Calculated properties

Within isotropic Eliashberg theory in r2SCAN, DyAuIn$_{2}$ [I4/mmm, no. 139] is found to have a superconducting critical temperature T$_{c}$ from the isotropic Eliashberg equations of 0.1 K.
Sc$_{4}$Pd$_{2}$In$_{5}$ [P2/m, no. 10] was studied in isotropic Eliashberg theory in r2SCAN, where its superconducting critical temperature T$_{c}$ from the isotropic Eliashberg equations equals 1.4 K.
Within isotropic Eliashberg theory in r2SCAN, Sc$_{6}$CN$_{2}$ [C2/m, no. 12] is found to have a superconducting critical temperature T$_{c}$ from the isotropic Eliashberg equations of 0.0 K.
RhSi [Pnma, no. 62] was studied in isotropic Eliashberg theory in r2SCAN, where its superconducting critical temperature T$_{c}$ from the isotropic Eliashberg equations equals 0.0 K.
Within isotropic Eliashberg theory in PBEsol, BaSn$_{5}$ [P6/mmm, no. 191] is found to have a superconducting critical temperature T$_{c}$ from the isotropic Eliashberg equations of 3.1 K. Experiment gives BaSn5 (P6/mmm) a superconducting temperature of 4.4 K (roughly, by magnetisation and heat capacity, on a single crystal).
Mg$_{2}$In$_{6}$Sn [P$\bar{1}$, no. 2] was studied in isotropic Eliashberg theory in r2SCAN, where its superconducting critical temperature T$_{c}$ from the isotropic Eliashberg equations equals 3.6 K.
Within isotropic Eliashberg theory in r2SCAN, ScPt$_{2}$Si [Cmcm, no. 63] is found to have a superconducting critical temperature T$_{c}$ from the isotropic Eliashberg equations of 0.0 K.
Li$_{2}$Pd$_{3}$Au$_{7}$ [Fmmm, no. 69] was studied in isotropic Eliashberg theory in r2SCAN, where its superconducting critical temperature T$_{c}$ from the isotropic Eliashberg equations equals 0.0 K.
Within isotropic Eliashberg theory in r2SCAN, Zr$_{3}$Cu$_{4}$Ga$_{4}$ [Immm, no. 71] is found to have a superconducting critical temperature T$_{c}$ from the isotropic Eliashberg equations of 0.0 K.
Within isotropic Eliashberg theory in r2SCAN, Ti$_{4}$Al$_{2}$ON [P$\bar{3}$m1, no. 164] is found to have a superconducting critical temperature T$_{c}$ from the isotropic Eliashberg equations of 1.3 K.
Within isotropic Eliashberg theory in r2SCAN, Sr$_{2}$ZnAl [Amm2, no. 38] (spin-orbit: if heavy) is found to have a superconducting critical temperature T$_{c}$ from the isotropic Eliashberg equations of 0.0 K.
Within isotropic Eliashberg theory in r2SCAN, La$_{3}$ZnO [Cmcm, no. 63] (spin-orbit: if heavy) is found to have a superconducting critical temperature T$_{c}$ from the isotropic Eliashberg equations of 2.7 K.
Within isotropic Eliashberg theory in PBEsol, LiNiBe$_{4}$ [F$\bar{4}$3m, no. 216] is found to have a superconducting critical temperature T$_{c}$ from the isotropic Eliashberg equations of 2.7 K.
Within isotropic Eliashberg theory in r2SCAN, Nb$_{2}$S [C2/m, no. 12] is found to have a superconducting critical temperature T$_{c}$ from the isotropic Eliashberg equations of 3.7 K.
ZrNi$_{4}$P$_{2}$ [P4$_{2}$/mnm, no. 136] was studied in isotropic Eliashberg theory in r2SCAN, where its superconducting critical temperature T$_{c}$ from the isotropic Eliashberg equations equals 0.6 K.
Within isotropic Eliashberg theory in r2SCAN, V2AlC MAX phase [P63/mmc] is found to have a superconducting critical temperature T$_{c}$ from the isotropic Eliashberg equations of 0.2 K.
Within isotropic Eliashberg theory in PBEsol, NbRhSi [Pnma] is found to have a superconducting critical temperature T$_{c}$ from the isotropic Eliashberg equations of 0.0 K.
As3Se2 [R-3m] was studied in isotropic Eliashberg theory in PBEsol, where its superconducting critical temperature T$_{c}$ from the isotropic Eliashberg equations equals 1.5 K.
L21 ScCu$_{2}$Ga was studied in isotropic Eliashberg theory in r2SCAN, where its superconducting critical temperature T$_{c}$ from the isotropic Eliashberg equations equals 0.0 K.
Within isotropic Eliashberg theory in r2SCAN, Nb$_{3}$S$_{2}$ [I4/mmm, no. 139] is found to have a superconducting critical temperature T$_{c}$ from the isotropic Eliashberg equations of 1.6 K.